{"compound": "Sn4S3Se3Te2", "space_group": "Pm", "system": "P substituting for S (site 3 of 3), 1 in 6", "method": "r2SCAN+D3(BJ)", "lattice parameter along the a axis [Å]": 6.581, "unit-cell parameter b [Å]": 3.805, "lattice constant c [Å]": 12.71, "average nearest-neighbor distance at the 3-coordinate dopant site [Å]": 2.571, "volume change per atom [%]": -0.032}
{"compound": "hexagonal MgFe₂", "space_group": "No. 194", "method": "r2SCAN", "lattice parameter along the a axis [Å]": 4.994, "lattice constant c [Å]": 8.049, "crystal density [g/cc]": 5.196, "nearest-neighbor distance averaged over all atoms [Å]": 2.610, "minimum atomic pair distance r_min [Å]": 2.468}
{"compound": "tetragonal MgCu₄Zn₃", "space_group": "No. 123", "system": "In_Zn defect (site 3 of 3), 1 in every 12 substituted", "method": "r2SCAN", "lattice parameter along the a axis [Å]": 4.176, "lattice constant c [Å]": 6.089, "average nearest-neighbor distance at the 8-coordinate dopant site [Å]": 2.637, "volume change per atom [%]": 1.987}
{"compound": "trigonal InSiTe₃", "space_group": "No. 162", "system": "Bi_Si defect, 1 in every 6 substituted", "method": "r2SCAN+D3(BJ)", "lattice parameter along the a axis [Å]": 7.171, "lattice constant c [Å]": 7.194, "average nearest-neighbor distance at the 4-coordinate dopant site [Å]": 2.860, "volume change per atom [%]": 2.115}
{"compound": "orthorhombic MgScTiS₄", "space_group": "No. 74", "system": "Co_Ti defect, 1 in every 4 substituted", "method": "r2SCAN", "lattice parameter along the a axis [Å]": 7.364, "unit-cell parameter b [Å]": 7.489, "lattice constant c [Å]": 10.48, "average nearest-neighbor distance at the 6-coordinate dopant site [Å]": 2.514, "volume change per atom [%]": -0.722}
{"compound": "Mo6SnSe8", "space_group": "R-3", "method": "r2SCAN", "lattice parameter along the a axis [Å]": 9.627, "lattice constant c [Å]": 11.94, "observed": "a = 9.56, c = 11.83 Å (rhombohedral, hexagonal axes)"}
{"compound": "FeSi-type RuSi", "space_group": "P213", "system": "Ta substituting for Ru, 1 in 16", "method": "r2SCAN", "lattice parameter along the a axis [Å]": 4.722, "average nearest-neighbor distance at the 13-coordinate dopant site [Å]": 2.734, "volume change per atom [%]": 1.075}
{"compound": "Ga2TeS", "space_group": "Cm", "method": "r2SCAN+D3(BJ)", "lattice parameter along the a axis [Å]": 6.669, "unit-cell parameter b [Å]": 3.855, "lattice constant c [Å]": 8.346, "crystal density [g/cc]": 4.804, "nearest-neighbor distance averaged over all atoms [Å]": 2.462, "mean interatomic distance between gallium and its 4 nearest neighbouring atoms [Å]": 2.486}
{"compound": "tetragonal Ta₂Si", "space_group": "No. 140", "system": "Mg_Si defect, 1 in every 8 substituted", "method": "r2SCAN", "lattice parameter along the a axis [Å]": 6.203, "lattice constant c [Å]": 5.068, "average nearest-neighbor distance at the 10-coordinate dopant site [Å]": 2.671, "volume change per atom [%]": 1.503}
{"compound": "orthorhombic Ti₅Pd", "space_group": "No. 65", "method": "r2SCAN", "lattice parameter along the a axis [Å]": 4.410, "unit-cell parameter b [Å]": 13.83, "lattice constant c [Å]": 3.239}
{"compound": "tetragonal MgAg₂SnSe₄", "space_group": "No. 82", "system": "Pb_Ag defect (site 2 of 2), 1 in every 8 substituted", "method": "r2SCAN", "lattice parameter along the a axis [Å]": 6.225, "lattice constant c [Å]": 11.68, "average nearest-neighbor distance at the 4-coordinate dopant site [Å]": 2.938, "volume change per atom [%]": 3.173}
{"compound": "LiYbW2O8", "space_group": "P2/c", "method": "PBEsol", "lattice parameter along the a axis [Å]": 4.951, "unit-cell parameter b [Å]": 5.877, "lattice constant c [Å]": 10.86}
{"compound": "orthorhombic ZnSeO₃", "space_group": "No. 62", "system": "Bi_Zn defect, 1 in every 8 substituted", "method": "r2SCAN", "lattice parameter along the a axis [Å]": 6.108, "unit-cell parameter b [Å]": 7.695, "lattice constant c [Å]": 5.159, "average nearest-neighbor distance at the 6-coordinate dopant site [Å]": 2.469, "volume change per atom [%]": 5.741}
{"compound": "CuPt-ordered InGaSb₂", "space_group": "No. 160", "method": "r2SCAN", "lattice parameter along the a axis [Å]": 4.488, "lattice constant c [Å]": 22.06}
{"compound": "monoclinic Ir₆CoNi", "space_group": "No. 12", "method": "PBEsol", "lattice parameter along the a axis [Å]": 8.411, "unit-cell parameter b [Å]": 3.743, "lattice constant c [Å]": 7.494}
{"compound": "tetragonal Sr₂Pd₄Ge₃Si", "space_group": "No. 115", "system": "Au_Pd defect (site 3 of 3), 1 in every 16 substituted", "method": "r2SCAN", "lattice parameter along the a axis [Å]": 4.372, "lattice constant c [Å]": 10.25, "average nearest-neighbor distance at the 5-coordinate dopant site [Å]": 2.630, "volume change per atom [%]": 0.591}
{"compound": "trigonal ZrPt₂Se₄Te₂", "space_group": "No. 156", "system": "Sc_Zr defect, 1 in every 4 substituted", "method": "r2SCAN+D3(BJ)", "lattice parameter along the a axis [Å]": 3.828, "lattice constant c [Å]": 16.77, "average nearest-neighbor distance at the 6-coordinate dopant site [Å]": 2.782, "volume change per atom [%]": -0.748}
{"compound": "monoclinic SnGe₃Se₃Te", "space_group": "No. 6", "system": "Sb_Ge defect (site 3 of 3), 16.7% Sb-doped", "method": "r2SCAN+rVV10", "lattice parameter along the a axis [Å]": 4.622, "unit-cell parameter b [Å]": 4.002, "lattice constant c [Å]": 11.32, "average nearest-neighbor distance at the 3-coordinate dopant site [Å]": 2.889, "volume change per atom [%]": 0.971}
{"compound": "orthorhombic HfTe₅", "space_group": "No. 63", "method": "rVV10", "lattice parameter along the a axis [Å]": 4.060, "unit-cell parameter b [Å]": 14.72, "lattice constant c [Å]": 13.86, "observed": "a = 3.974, b = 14.492, c = 13.73 Å (diffraction, on the paper's own axes)"}
{"compound": "monoclinic ZnCN₂", "space_group": "No. 5", "system": "Se_N defect, 1 in every 16 substituted", "method": "HSE06", "lattice parameter along the a axis [Å]": 9.168, "lattice constant c [Å]": 5.360, "average nearest-neighbor distance at the doped site [Å]": 1.918, "volume change per atom [%]": 4.719}
{"compound": "Hg2ZnO3", "space_group": "Cmc21", "method": "r2SCAN", "lattice parameter along the a axis [Å]": 10.63, "unit-cell parameter b [Å]": 6.262, "lattice constant c [Å]": 5.545}
{"compound": "monoclinic ScNbO₄", "space_group": "No. 15", "method": "HSE06", "lattice parameter along the a axis [Å]": 6.803, "unit-cell parameter b [Å]": 10.57, "lattice constant c [Å]": 4.932, "crystal density [g/cc]": 5.115, "nearest-neighbor distance averaged over all atoms [Å]": 1.919, "conventional unit cell angle β [deg]": 132.3}
{"compound": "CaI₂", "system": "Br_I defect in a sheet, 1 in every 24 substituted", "method": "HSE06", "lattice parameter along the a axis [Å]": 4.524, "thickness excluding van der Waals radii [Å]": 3.567, "average nearest-neighbor distance at the 3-coordinate dopant site [Å]": 2.929, "change in the in-plane area per atom [%]": -0.514}
{"compound": "Ti8GaC4", "space_group": "C2/m", "system": "Ta substituting for Ti (site 2 of 2), 1 in 16", "method": "r2SCAN", "lattice parameter along the a axis [Å]": 14.96, "unit-cell parameter b [Å]": 3.110, "lattice constant c [Å]": 10.54, "average nearest-neighbor distance at the 3-coordinate dopant site [Å]": 2.138, "volume change per atom [%]": 0.102}
{"compound": "TeSe₂", "system": "S_Se defect in a sheet, 1 in every 24 substituted", "method": "r2SCAN", "lattice parameter along the a axis [Å]": 3.949, "thickness excluding van der Waals radii [Å]": 3.327, "average nearest-neighbor distance at the 3-coordinate dopant site [Å]": 2.694, "change in the in-plane area per atom [%]": -0.292}
{"compound": "6H-Ba₄Ta₂O₉", "space_group": "No. 176", "system": "Na_Ba defect (site 2 of 3), 1 in every 8 substituted", "method": "r2SCAN", "lattice parameter along the a axis [Å]": 6.076, "lattice constant c [Å]": 15.73, "average nearest-neighbor distance at the 6-coordinate dopant site [Å]": 2.330, "volume change per atom [%]": -5.500}
{"compound": "L12 TiRh₃", "system": "Cu_Rh defect, 1 in every 24 substituted", "method": "r2SCAN", "lattice parameter along the a axis [Å]": 3.816, "average nearest-neighbor distance at the 12-coordinate dopant site [Å]": 2.695, "volume change per atom [%]": -0.384}
{"compound": "monoclinic La₅P₄S", "space_group": "No. 12", "method": "r2SCAN", "lattice parameter along the a axis [Å]": 7.385, "unit-cell parameter b [Å]": 21.34, "lattice constant c [Å]": 4.268}
{"compound": "CoCl3", "space_group": "C2/m", "method": "r2SCAN+rVV10", "lattice parameter along the a axis [Å]": 5.722, "unit-cell parameter b [Å]": 9.908, "lattice constant c [Å]": 5.924, "crystal density [g/cc]": 3.433, "nearest-neighbor distance averaged over all atoms [Å]": 2.238, "conventional unit cell angle β [deg]": 107.8}
{"compound": "berndtite (SnS₂)", "space_group": "No. 164", "system": "N_S defect, 1 in every 18 substituted", "method": "r2SCAN+D3(BJ)", "lattice parameter along the a axis [Å]": 3.642, "lattice constant c [Å]": 5.926, "average nearest-neighbor distance at the 3-coordinate dopant site [Å]": 2.199, "volume change per atom [%]": -1.096}
{"compound": "trigonal Ru₃IrCo₃", "space_group": "No. 156", "system": "Ni_Co defect (site 1 of 6), 5.56% Ni-doped", "method": "PBEsol", "lattice parameter along the a axis [Å]": 2.641, "lattice constant c [Å]": 28.65, "average nearest-neighbor distance at the 12-coordinate dopant site [Å]": 2.589, "volume change per atom [%]": 0.101}
{"compound": "tetragonal BaPdSi₃", "space_group": "No. 107", "method": "r2SCAN", "lattice parameter along the a axis [Å]": 4.418, "lattice constant c [Å]": 10.22, "observed": "a = 4.396 Å (X-ray powder diffraction)"}